HSE12s+SOC predicts that CaLiScIn in F-43m has a computed bandgap of 0.00 eV.

GGA-PBEsol predicts that AgAlTe2 in P3m1 has an E_form of -0.21 eV per atom.

r²SCAN predicts that BeZn4S4Te in R3m (-3.6% uniaxial strain along [11-20]) has a lowest optical phonon frequency at Γ (imaginary shown as negative) of 36.55 1/cm.

GGA-PBEsol predicts that RbKSeS in P3m1 has an E_form of -0.92 eV per atom.

HSE06+D3 predicts that GaSeCl in P2_1/m has a computed bandgap of 3.25 eV.

RS-DDH predicts that alpha-CO in P213 (at 1 GPa) has a computed lowest direct band-gap energy E_dir of 11.31 eV.

PBEsol+SOC predicts that Ti2GaSb3 in P-4m2 has a DOS near E_F (about ±0.2 eV) of 0.495 states/eV per atom.

PBEsol+D3(BJ) predicts that Mg2SiO4 in Cmc2_1 (at p = 5 GPa) has a computed bandgap of 5.01 eV. In the lab, Mg2SiO4 (forsterite, Pnma) at ambient pressure shows an optical gap of 7.5 eV (single crystal, onset of absorption, possibly excitonic, band gap may be higher, optical transmission).

rVV10 gives PtNiO4 in C2/m a bulk modulus B_0 of 83 GPa.

MS2 gives HfMoSi in P-62m (cell parameters taken from TaMoSi) a DOS near E_F (about ±0.2 eV) of 0.864 states/eV per atom.

GFN1-xTB (tight binding) predicts that WMoS4 in P-6m2 (+4.5% biaxial strain in the (0001) plane) (remark: doubtful: it relaxed to a cell whose proportions differ from the given one's by over 8%) has a computed bandgap of 0.17 eV. Measurements on unstrained WMoS4 (alloy, P63/mmc) find a band gap of 1.4 eV (photoluminescence at ambient conditions).

r²SCAN gives ordered AlP0.5As0.5 in R-3m a ρ of 2.954 g/cm3, a mean nearest-neighbor separation of 2.391 angstrom, a lattice constant a of 3.944 angstrom, a c of 40.03 angstrom and an Al-site bond length averaged over the 4 nearest neighbours of 2.477 angstrom.

GGA-PBEsol predicts that Ba2ZnO2I2 in C2/m has a bulk modulus B_0 of 34 GPa.

r²SCAN predicts that In3Al2N3Sb2 in R3m has a mean atomic volume of 19.7 Å³/atom.

r2SCAN+SOC gives Ti5Al in Cmmm a DOS near E_F (about ±0.2 eV) of 1.183 states/eV per atom.

MACE-MPA-0 (machine-learned potential) predicts that Sr2Cu3Ge in R-3m has an elastic constant C44 of 15.11 GPa, a Poisson's ratio (Voigt–Reuss–Hill average) of 0.316, a longitudinal acoustic velocity (polycrystalline average) of 3.415 km/s, a transverse sound velocity v_t of the polycrystalline aggregate of 1.770 km/s and a Debye temperature from elastic constants of 215.7 K.